First-principles data

[DFT (PBEsol)] HfSi2O6 (C222), at 3 GPa (remark: doubtful): cell parameter along the c axis = 5.945 angstrom, average distance from the Hf site to its 4 nearest neighbors = 1.917 angstrom
[DFT (PBEsol)] CoFeMn (I4mm), +1% uniaxial strain along [100] (remark: doubtful): cell parameter along the c axis = 8.501 angstrom
[PBE+D3(BJ)] Mo3ReS8 (P-6m2), +2% uniaxial strain along [11-20]: cell parameter along the c axis = 23.88 angstrom, density ρ = 5.837 g cm⁻³, average nearest-neighbor distance = 2.393 angstrom, shortest S–neighbor distance in the first coordination shell = 2.386 angstrom, distance from sulfur to the furthest atom in its first coordination sphere = 2.411 angstrom, average transverse strain = -0.358 %
[rVV10] MnBN2 (P-6m2) (remark: doubtful): cell parameter along the c axis = 7.266 angstrom
[DFT (PBEsol)] HfO₆PbSrTi (I4̄), -1% biaxial strain in the (100) plane: cell parameter along the c axis = 7.981 angstrom, density ρ = 8.147 g cm⁻³, average nearest-neighbor distance = 2.088 angstrom, shortest O–neighbor distance in the first coordination shell = 1.938 angstrom, distance from oxygen to the furthest atom in its first coordination sphere = 2.062 angstrom, relative change in the (100) interplanar spacing = 0.843 %
[DFT (PBEsol)] MoNbRu₂ (P4/mmm), +1.5% biaxial strain in the (100) plane: cell parameter along the c axis = 7.490 angstrom, density ρ = 10.71 g cm⁻³, average nearest-neighbor distance = 2.714 angstrom, shortest Ru–neighbor distance in the first coordination shell = 2.685 angstrom, distance from ruthenium to the furthest atom in its first coordination sphere = 2.886 angstrom, relative change in the (100) interplanar spacing = -1.364 %
[DFT-LDA] FeMnNiPt (P4mm), +3% biaxial strain in the (100) plane: cell parameter along the c axis = 7.183 angstrom, density ρ = 12.22 g cm⁻³, average nearest-neighbor distance = 2.509 angstrom, shortest Fe–neighbor distance in the first coordination shell = 2.466 angstrom, distance from iron to the furthest atom in its first coordination sphere = 2.686 angstrom, relative change in the (100) interplanar spacing = -1.567 %
[DFT (PBEsol)] T′-lanthanum cuprate (I4/mmm), +1.5% uniaxial strain along [100]: cell parameter along the c axis = 12.46 angstrom, density ρ = 6.835 g cm⁻³, average nearest-neighbor distance = 2.192 angstrom, shortest Cu–neighbor distance in the first coordination shell = 1.965 angstrom, distance from copper to the furthest atom in its first coordination sphere = 2.010 angstrom, average transverse strain = -0.506 % [measured: unstrained La2CuO4 (Cmce): density = 7.03 g/cm³ (single crystal, annealed in N2); unstrained La2CuO4 (tetragonal, I4/mmm): a = 3.814, c = 13.15 Å (tetragonal approximation of orthorhombic structure)]
[DFT-LDA] AsBeLi (P4/nmm), +1% uniaxial strain along [100]: cell parameter along the c axis = 6.056 angstrom, density ρ = 3.640 g cm⁻³, average nearest-neighbor distance = 2.394 angstrom, shortest As–neighbor distance in the first coordination shell = 2.295 angstrom, distance from arsenic to the furthest atom in its first coordination sphere = 2.310 angstrom, average transverse strain = -0.112 % [measured: unstrained AsBeLi (P4/nmm): a = 3.749, c = 6.219 Å (diffraction); unstrained AsBeLi (ZrSiS type, P4/nmm): density = 3.41 g/cm³ (single crystal)]
[DFT (PBE)] LaO₆RuSr₂ (R3̄), -3% biaxial strain in the (11-20) plane: cell parameter along the c axis = 13.78 angstrom, density ρ = 5.834 g cm⁻³, average nearest-neighbor distance = 2.099 angstrom, shortest O–neighbor distance in the first coordination shell = 1.950 angstrom, distance from oxygen to the furthest atom in its first coordination sphere = 1.981 angstrom, relative change in the (112̄0) interplanar spacing = 2.469 %
[DFT (PBEsol)] MoN₂Ta (P3̄m1), +1.6% biaxial strain in the (10-10) plane: cell parameter along the c axis = 5.823 angstrom, density ρ = 12.19 g cm⁻³, average nearest-neighbor distance = 2.195 angstrom, shortest Ta–neighbor distance in the first coordination shell = 2.211 angstrom, distance from tantalum to the furthest atom in its first coordination sphere = 2.218 angstrom, relative change in the (101̄0) interplanar spacing = -1.129 %
[DFT (PBEsol)] Cd₆S₅Se (P3m1), +1.6% biaxial strain in the (10-10) plane: cell parameter along the c axis = 20.60 angstrom, density ρ = 4.959 g cm⁻³, average nearest-neighbor distance = 2.538 angstrom, shortest S–neighbor distance in the first coordination shell = 2.531 angstrom, distance from sulfur to the furthest atom in its first coordination sphere = 2.541 angstrom, relative change in the (101̄0) interplanar spacing = -1.791 %